First-principles data

Rb2Ag2SeTe (No. 187) by HSE06 → theoretical band-gap energy 0.7 eV
PbZn3O4 (No. 115) by PBEsol → theoretical band-gap energy 0.4 eV
Ga4P2AsSb (No. 111) by M08-HX → theoretical band-gap energy 3.0 eV
FeCo2AlC (No. 123), +2% biaxial strain in the (100) plane by r²SCAN → theoretical band-gap energy 0.0 eV
GaAl2N3 (No. 156) by r²SCAN0 → theoretical band-gap energy 5.4 eV; vs lab value: GaAl2N3 (alloy, P63mc): band gap 4.87 eV (film, optical transmittance and reflectance)
NaRbBi2O4 (No. 5) by HSE06 → theoretical band-gap energy 3.1 eV
Ca2Cu2AsSb (No. 38) by r²SCAN+SOC → theoretical band-gap energy 0.0 eV
KBe2BO3F2 (No. 155), -1.5% biaxial strain in the (10-10) plane by MN12-SX → theoretical band-gap energy 7.8 eV; vs lab value: unstrained KBe2BO3F2 (R32): optical gap 9.7 eV (7 K, lowest)
InGaTe2 (No. 156), +2.4% biaxial strain in the (0001) plane, other dimensions held by r²SCAN+D3(BJ) → theoretical band-gap energy 0.3 eV
MgGd3O (No. 166) by r²SCAN → theoretical band-gap energy 0.0 eV
RhCuTe4 (No. 10), +1.6% uniaxial strain along [100], other dimensions held by HSE06 → theoretical band-gap energy 0.0 eV
SrYF5 (No. 2) by PBEsol → theoretical band-gap energy 5.8 eV
CaCd2Sb2 (P-3m1) by HSE06 → theoretical band-gap energy 0.8 eV
CaTiPt2Sn (No. 119) by HISS → theoretical band-gap energy 0.0 eV
Ta10MoW (C2/m) by r²SCAN+D3(BJ)-ATM → theoretical band-gap energy 0.0 eV
La2RuLi3 (No. 166) by HSE06 → theoretical band-gap energy 0.0 eV
Hf2Sn (No. 139) by optB88-vdW → theoretical band-gap energy 0.0 eV
FePTe (No. 14) by r²SCAN+rVV10 → theoretical band-gap energy 1.1 eV
Ag2SnSeSTe (Cc) by HSE06 → theoretical band-gap energy 1.0 eV
Mo2CrS2Se4 (No. 156), -3% biaxial strain in the (0001) plane by rSCAN (remark: not the ground state; doubtful: the gap is so narrow that the bands may be crossed or inverted) → theoretical band-gap energy 0.0 eV
KLi2SbSe4 (I-42m) by HSE06 → theoretical band-gap energy 2.3 eV
MgCdBe4Te6 (No. 156) by HSEsol → theoretical band-gap energy 2.0 eV
BeHg2Te3 (No. 156) by GW (G₀W₀@HSE06) → theoretical band-gap energy 0.8 eV
rock salt ZrC, -1.5% biaxial strain in the (110) plane by PBEsol → theoretical band-gap energy 0.0 eV
Na2CdGeSe3S (No. 8) by HSE06 → theoretical band-gap energy 2.4 eV
PdS2Cl6 (No. 2), at 4 GPa by HSE12 → theoretical band-gap energy 3.1 eV
CdHg3S3Te (No. 160) by r²SCAN+SOC → theoretical band-gap energy 0.0 eV
4H-SiC (P63mc) by SCAN+rVV10 → theoretical band-gap energy 2.6 eV; vs lab value: band gap 3.26 eV (4H, indirect)
Mg3SSe2 (No. 71) by HISS → theoretical band-gap energy 3.4 eV
In3NbTe2 (I4/mmm) by PBEsol+DMFT → theoretical band-gap energy 0.0 eV
CsBiTe2 (No. 160) by M05 → theoretical band-gap energy 2.5 eV
CaPdTe (F-43m) by rVV10 → theoretical band-gap energy 0.0 eV